Calculated properties

When Ti3Nb2Al3 (P63/mcm) is calculated with PBE, the density of states within about 0.4 eV of the Fermi level is 0.868 states/eV per atom.
When MnCoPt2 (Pmmm) (-2.4% uniaxial strain along [100]) is calculated with PBEsol, the density of states within about 0.4 eV of the Fermi level is 1.000 states/eV per atom, the largest spin moment on one atom is 3.273 μB, the energy relative to the unstrained cell is 8.921 meV/atom and the uniaxial stress, positive in tension is -9.194 GPa.
We ran AM05 on trigonal Ni3SSe2 (P3m1, #156) and found that its density of states within about 0.4 eV of the Fermi level is 0.807 states/eV per atom.
We ran PBEsol on monoclinic Ta2WC3 (C2/m, #12) ((001) plane strained biaxially by -0.5%) and found that its density of states within about 0.4 eV of the Fermi level is 0.359 states/eV per atom, its energy relative to the unstrained cell is 1.137 meV/atom and its mean in-plane stress, positive in tension is -3.350 GPa.
We ran PBE on tetragonal Mo3P (I-42m, #121) (-2.25% strain along [001], no Poisson relaxation) and found that its density of states within about 0.4 eV of the Fermi level is 0.652 states/eV per atom.
When monoclinic Ti2NbMoS8 (C2/m, #12) ((100) plane strained biaxially by -1%) is calculated with GFN1-xTB (tight binding), the density of states within about 0.4 eV of the Fermi level is 0.921 states/eV per atom.
When rhombohedral Ti7CN6 (R-3m, #166) is calculated with r²SCAN, the density of states within about 0.4 eV of the Fermi level is 0.382 states/eV per atom.
When hexagonal AlB2As3 (P-6m2, #187) (at a pressure of 2 GPa) is calculated with PBE+D3(BJ), the density of states within about 0.4 eV of the Fermi level is 0.259 states/eV per atom.
We ran PBE on hexagonal Y3Ni13B2 (P6/mmm, #191) ((0001) plane strained biaxially by +1.5%) and found that its density of states within about 0.4 eV of the Fermi level is 0.799 states/eV per atom, its spin polarisation near the Fermi level is -14.51 % and its largest spin moment on one atom is 0.252 μB.
We ran LDA on Cd3MnO4 (Pm-3m) (-4.5% uniaxial strain along [001]) and found that its density of states within about 0.4 eV of the Fermi level is 0.072 states/eV per atom.
When MnP-type IrSi (Pnma) is calculated with PBE, the density of states within about 0.4 eV of the Fermi level is 0.378 states/eV per atom.
When monoclinic ordered Zr0.5Ti0.5V2Si6 (P2, #3) (+0.75% [100]/[010] shear strain) is calculated with r²SCAN, the density of states within about 0.4 eV of the Fermi level is 0.335 states/eV per atom, the energy relative to the unstrained cell is 0.292 meV/atom and the shear stress is 0.936 GPa.
Measurements on MnPt (P4/mmm) find an ordered moment of 4.3 μB (tetragonal, for Mn, 290 K). When CuAu-I-type MnPt is calculated with LAK (remark: doubtful: it relaxed to a cell whose proportions differ from the given one's by over 8%), the density of states within about 0.4 eV of the Fermi level is 0.293 states/eV per atom and the largest spin moment on one atom is 4.126 μB.
We ran SCAN on boron carbide (B13C2) (at a pressure of 8 GPa) and found that its density of states within about 0.4 eV of the Fermi level is 0.220 states/eV per atom.
We ran PBEsol on skutterudite-type NiSb3 and found that its density of states within about 0.4 eV of the Fermi level is 0.526 states/eV per atom.
We ran r²SCAN on monoclinic ordered Hf0.25Ti0.75Si (P21/m, #11) and found that its density of states within about 0.4 eV of the Fermi level is 0.351 states/eV per atom.
When orthorhombic Hf2WTiO8 (Cmm2, #35) (uniaxially strained by -3.6% along [001]) is calculated with optB88-vdW, the density of states within about 0.4 eV of the Fermi level is 0.380 states/eV per atom, the spin polarisation near the Fermi level is 39.90 % and the largest spin moment on one atom is 0.831 μB.
We ran vdW-DF-C09 on Zr2Pt3Se10 (P-3m1) and found that its density of states within about 0.4 eV of the Fermi level is 0.196 states/eV per atom.
We ran PBE on monoclinic Ti6CN5 (C2/m, #12) and found that its density of states within about 0.4 eV of the Fermi level is 0.375 states/eV per atom.
When trigonal Al2InGa3N3Sb3 (P31m, #157) is calculated with r²SCAN, the density of states within about 0.4 eV of the Fermi level is 0.219 states/eV per atom.
When NbWTi2O8 (Pm) (+3.6% biaxial strain in the (100) plane) is calculated with PBE, the density of states within about 0.4 eV of the Fermi level is 0.511 states/eV per atom.
Experimentally, Cu4O3 (I41/amd) has an ordered moment of 0.46 μB (single crystal, for Cu, single-crystal neutron diffraction). We ran LDA on Cu4O3 (I41/amd) and found that its density of states within about 0.4 eV of the Fermi level is 0.470 states/eV per atom, its spin polarisation near the Fermi level is 2.84 % and its largest spin moment on one atom is 0.145 μB.
When Sc2YN3 (P-3m1) is calculated with PBEsol, the density of states within about 0.4 eV of the Fermi level is 0.041 states/eV per atom, the shear modulus (Hill average) is 146.2 GPa, the Young's modulus (Hill average) is 351.0 GPa, the elastic constant C11 is 385.7 GPa, the elastic constant C12 is 100.1 GPa and the elastic constant C13 is 96.16 GPa.
We ran PBEsol on orthorhombic ordered WGe0.2Si1.8 (Imm2, #44) (uniaxially strained by -2.4% along [010]) and found that its density of states within about 0.4 eV of the Fermi level is 0.154 states/eV per atom, its energy relative to the unstrained cell is 9.666 meV/atom and its uniaxial stress, positive in tension is -9.322 GPa.
We ran r²SCAN on monoclinic WZr2SnTe8 (Pm, #6) (at a pressure of 4 GPa) and found that its density of states within about 0.4 eV of the Fermi level is 0.425 states/eV per atom.
When monoclinic In2GaAsSb2 (C2, #5) is calculated with PBEsol, the density of states within about 0.4 eV of the Fermi level is 0.461 states/eV per atom.
We ran r2SCAN+D3(BJ)-ATM on trigonal NbRe3S6Se2 (P3m1, #156) and found that its density of states within about 0.4 eV of the Fermi level is 0.620 states/eV per atom and its spin polarisation near the Fermi level is 32.52 %.
When orthorhombic ordered Ta0.5Nb0.5O2 (Pmmm, #47) (at a pressure of 3 GPa) is calculated with r²SCAN, the density of states within about 0.4 eV of the Fermi level is 0.380 states/eV per atom.
We ran r2SCAN+rVV10 on trigonal W2MoN3 (P3m1, #156) ((0001) plane strained biaxially by +2%) and found that its density of states within about 0.4 eV of the Fermi level is 0.697 states/eV per atom.
When CsS2O6 (Fd-3m) is calculated with r²SCAN, the density of states within about 0.4 eV of the Fermi level is 0.052 states/eV per atom.
When Ti3B2Si (P63/mmc) (-0.8% biaxial strain in the (0001) plane) is calculated with r²SCAN, the density of states within about 0.4 eV of the Fermi level is 0.512 states/eV per atom.
When β-pyrochlore RbOs2O6 (biaxially strained by -2.25% in the (001) plane, cell otherwise fixed) is calculated with PBEsol, the density of states within about 0.4 eV of the Fermi level is 0.589 states/eV per atom, the energy relative to the unstrained cell is 16.19 meV/atom and the mean in-plane stress, positive in tension is -7.820 GPa.